First-principles data

Nb4InTe4Se4 (space group #216) was studied in PBEsol, where its volume equals 25.8 Å³ per atom.
Within LDA, Rb4AuBr2Cl (space group P2/m) is found to have a volume of 35.8 Å³ per atom.
La4AuZn2Al (space group C2/m) was studied in r2SCAN, where its volume equals 26.9 Å³ per atom.
Co4Pd2Ni intermetallic (space group #160) was studied in MACE-MPA-0 (machine-learned potential), where its volume equals 12.4 Å³ per atom.
stannite-type copper zinc tin sulphide was studied in ωB97X, where its volume equals 20.4 Å³ per atom. Measurements on Cu2ZnSnS4 (I-4) find a volume of 20.02 Å³/atom (293 K, diffraction).
Within PBEsol, Rb2PoBr6 (space group #225) is found to have a volume of 35.2 Å³ per atom.
Ca4BiAsO (space group Cmcm) was studied in SevenNet-l3i5+D3(BJ) (machine-learned potential), where its volume equals 24.3 Å³ per atom.
ordered Cd0.2Hg0.8Te (space group #44) was studied in Stillinger-Weber (force field), where its volume equals 33.8 Å³ per atom.
Within r2SCAN, gadolinium copper oxide (Gd2CuO4) (space group #139) is found to have a volume of 12.8 Å³ per atom. Experiment gives it a volume of 12.85 Å³/atom (diffraction).
Within SevenNet-l3i5 (machine-learned potential), Ta2RuCo5 intermetallic (space group #65) is found to have a volume of 12.6 Å³ per atom.
the strontium nickel germanide SrNiGe3 (space group #107) was studied in r2SCAN+rVV10, where its volume equals 18.8 Å³ per atom.
Within r2SCAN, Cr3Si-type V3Pt is found to have a volume of 13.7 Å³ per atom. In experiments on it, the volume is 13.89 Å³/atom (diffraction).